C14 YOs₂ (P6₃/mmc, No. 194) by BLYP → cell volume per atom 18.9 Å3/atom
In₂BP₃O₁₂ (P6₃/m, No. 176) by r²SCAN+D3 → cell volume per atom 12.5 Å3/atom; vs experimental value: volume = 12.42 Å³/atom (293 K, diffraction)
C14 ScFe2 (P63/mmc) by r²SCAN+rVV10 → cell volume per atom 14.4 Å3/atom; vs experimental value: ScFe2 (Fd-3m): volume = 14.53 Å³/atom (diffraction)
intermetallic Li₃Al₂ (R3̄m, No. 166) by r²SCAN → cell volume per atom 16.2 Å3/atom
Cs₂CuNbSe₄ (cesium copper niobium selenide) (Fddd, No. 70) by r²SCAN+rVV10 → cell volume per atom 32.9 Å3/atom; vs experimental value: volume = 33.39 Å³/atom (293 K, diffraction)
L12 YPt₃ (Pm3̄m, No. 221) by r²SCANh → cell volume per atom 17.1 Å3/atom; vs experimental value: volume = 16.84 Å³/atom (diffraction)
Ag₂PdO₂ (silver palladium oxide) (Immm, No. 71) by optB88-vdW → cell volume per atom 13.9 Å3/atom; vs experimental value: volume = 13.56 Å³/atom (diffraction)
intermetallic MnSn₂ (I4/mcm, No. 140) by r²SCANh → cell volume per atom 21.6 Å3/atom; vs experimental value: volume = 20.13 Å³/atom (diffraction)
CoPt3 (Pm-3m) by OFR2 → cell volume per atom 14.2 Å3/atom; vs experimental value: volume = 14.06 Å³/atom (diffraction)
Fe₂SiO₄ (Pnma, No. 62) by BLYP → cell volume per atom 11.4 Å3/atom; vs experimental value: volume = 10.78 Å³/atom (296 K, diffraction)
Tm₂CdS₄ (thulium cadmium sulfide) (Fd3̄m, No. 227) by rVV10 → cell volume per atom 25.1 Å3/atom
tetragonal zircon BiVO₄ (I4₁/amd, No. 141) by r²SCAN → cell volume per atom 14.3 Å3/atom; vs experimental value: volume = 14.63 Å³/atom (diffraction)
rock-salt NaF (Fm-3m) by vdW-DF2 → cell volume per atom 12.8 Å3/atom; vs experimental value: volume = 12.44 Å³/atom (303 K, diffraction)
cubic CoSe₂ by B3LYP → cell volume per atom 19.6 Å3/atom; vs experimental value: volume = 16.76 Å³/atom (diffraction)
FeB-type YPt by GGA-PBE → cell volume per atom 22.3 Å3/atom
ThCr2Si2-type BaPd₂As₂ by B3LYP → cell volume per atom 22.4 Å3/atom
B₆O (R3̄m, No. 166) by LAK → cell volume per atom 7.4 Å3/atom; vs experimental value: volume = 7.34 Å³/atom (diffraction)
6H-perovskite Ba₃MgSb₂O₉ by GGA-PBE → cell volume per atom 14.8 Å3/atom; vs experimental value: volume = 14.21 Å³/atom (diffraction)
Mo₂S₃ (molybdenum sulfide) (P2₁/m, No. 11) by B3LYP → cell volume per atom 17.4 Å3/atom; vs experimental value: volume = 16.48 Å³/atom (diffraction)
KAg₂SbS₄ (I4̄2m, No. 121) by B3LYP → cell volume per atom 28.1 Å3/atom; vs experimental value: volume = 25.01 Å³/atom (diffraction)
Co2VGa (Fm-3m) by DFT-LDA → cell volume per atom 11.1 Å3/atom; vs experimental value: volume = 12.08 Å³/atom (diffraction)
HoIr (Pm-3m) by revTPSS → cell volume per atom 19.1 Å3/atom; vs experimental value: volume = 19.36 Å³/atom (diffraction)
tetragonal FeTe (P4/nmm, No. 129) by revTPSS → cell volume per atom 21.2 Å3/atom; vs experimental value: FeTe (P63/mmc): volume = 17.67 Å³/atom (diffraction)
O'3-NaNiO₂ by optB86b-vdW → cell volume per atom 9.9 Å3/atom; vs experimental value: volume = 9.98 Å³/atom (diffraction)